Calculated properties

Ba1 O3 Sn2 (C2/c, no. 15) | HSE06 | calculated Eg: 1.74 eV
Mo1 O4 Zn1 (I41/a, no. 88), at a pressure of 12 GPa | B1WC | calculated minimum direct band gap: 2.881 eV [measured: Mo1 O4 Zn1 (P2/c) at ambient pressure: band gap 3.17 eV (powder, diffuse reflectance)]
Cs1 H2 P1 (Imm2, no. 44) | LDA | me*: 0.33 m0
Se (P3121, no. 152) | HLE16 | calculated minimum direct band gap: 0.873 eV [measured: smallest direct gap 1.95 eV (at an unstated temperature)]
Cl1 O4 Rb1 (I-42m, no. 121) | LDA | ΔEf: -0.98 eV atom⁻¹ [measured: Cl1 O4 Rb1 (Pnma): formation enthalpy -103.87 kcal/mol, or -0.75071 eV/atom (298 K)]
Ag2 Cu1 Rb1 Se1 Te1 (Cm, no. 8) | LDA | ΔEf: -0.28 eV atom⁻¹
Au1 Lu1 O1 (P4/nmm, no. 129) | r2SCAN | V/N: 16.9 Å3/atom
Cu2 O3 Sr1 (Pmmn, no. 59), uniaxial strain ∥ [001]: -1.5%, transverse dimensions constant | r2SCAN | electronic DOS in a window of about ±0.4 eV centered on the Fermi energy: 0.296 states/eV per atom | strain energy: 1.047 meV atom⁻¹ | uniaxial stress (+ tensile, − compressive): -1.699 GPa
TiSe2 (Pbcn) | rMS-RPBEl | calculated Eg: 0.15 eV [measured: TiSe2 (1T, normal state (1x1x1), P-3m1): band gap 0.08 eV (300 K, ARPES)]
Ir (R-3m) | r2SCAN | bulk elastic modulus: 376 GPa [measured: Ir (fcc, Fm-3m): bulk modulus 355 GPa]
Cd1 Mg1 Zn2 (I4/mmm, no. 139), same cell size and shape as MgAuZn2 | HSE12 | electronic DOS in a window of about ±0.2 eV centered on the Fermi energy: 0.250 states/eV per atom | average vF: 12.30 10⁵ m/s
Ga5 N2 Sb3 (Imm2, no. 44) | r²SCAN+SOC | electronic DOS in a window of about ±0.2 eV centered on the Fermi energy: 0.213 states/eV per atom
Au4 La1 (I4/mmm, no. 139) | PET-OMat-S (machine-learned potential) (remark: without LO-TO splitting) | highest optical phonon frequency at Γ: 158 cm⁻¹
ZnSnSb2 (I-42d) | PET-OMAD-S (machine-learned potential) | V/N: 30.9 Å3/atom
Ag1 Hf2 Ni1 (Fm-3m, no. 225) | RPA@r²SCAN | ΔEf: -0.04 eV atom⁻¹
N3 Ti2 Zr2 (C2/m, no. 12) | r2SCAN | mean distance between the zirconium site and the 4 closest atoms: 2.253 Å